First-principles data

According to DFT-r2SCAN, orthorhombic Zr-Co-Ni-Zn compound ZrCoNiZn [F222] ((110) plane strained biaxially by -3%) has a volume of 13.4 Å³ per atom. According to DFT-r2SCAN, rhombohedral B5P2BiSb2 [R3m] has a volume of 16.0 Å³ per atom. At the DFT-PBEsol level, MgAl2SiO6 [R-3] shows a volume of 9.0 Å³ per atom. According to TM, cubic Li-Zn compound Li3Zn [Fm-3m] has a volume of 15.5 Å³ per atom. At the SevenNet-l3i5+D3(BJ) (machine-learned potential) level, C4H12Si [Pnma] (at 4 GPa) shows a volume of 6.9 Å³ per atom. According to DFT-HSE06, tetragonal strontium chromium fluoride (SrCrF4) [I4/mcm] (FM) has a volume of 14.9 Å³ per atom. In experiments on SrCrF4 (I4/mcm), the volume is 14.64 Å³/atom (diffraction). At the rVV10 level, hexagonal lithium thallium oxide (LiTlO) [P63mc] shows a volume of 17.0 Å³ per atom. According to DFT-PBEsol, rhombohedral Co2LiIO6 [R3] ((10-10) plane strained biaxially by +0.75%) has a volume of 9.7 Å³ per atom. According to DFT-r2SCAN, rhombohedral Sn5S2SeTe2 [R-3m] ((0001) plane strained biaxially by -0.8%) has a volume of 27.8 Å³ per atom. At the DFT-PBEsol level, wurtzite-stannite Cu2MgSiS4 ((001) plane strained biaxially by +0.5%) shows a volume of 18.4 Å³ per atom. In experiments on unstrained Cu2MgSiS4 (Pmn21), the volume is 18.83 Å³/atom (293 K, diffraction). At the optB88-vdW level, monoclinic gold cobalt sulfide (AuCoS2) [P2/c] shows a volume of 17.1 Å³ per atom. According to DFT-r2SCAN, rhombohedral lanthanum cobalt hydride (LaCoH6) [R-3m] has a volume of 8.4 Å³ per atom. According to SCAN+rVV10, SrPd2Si2 [P4/nmm] has a volume of 18.1 Å³ per atom. At the optPBE-vdW level, tetragonal Sb5Se2 [I4/mmm] shows a volume of 30.3 Å³ per atom. According to MS-B86bl, Heusler Fe2MnSi ((001) plane strained biaxially by -1.5%) has a volume of 10.7 Å³ per atom. Experimentally, unstrained Fe2MnSi (Fm-3m) has a volume of 10.92 Å³/atom (diffraction). At the r²SCAN+rVV10 level, trigonal TiHf4Se5Te5 [P3m1] shows a volume of 27.3 Å³ per atom.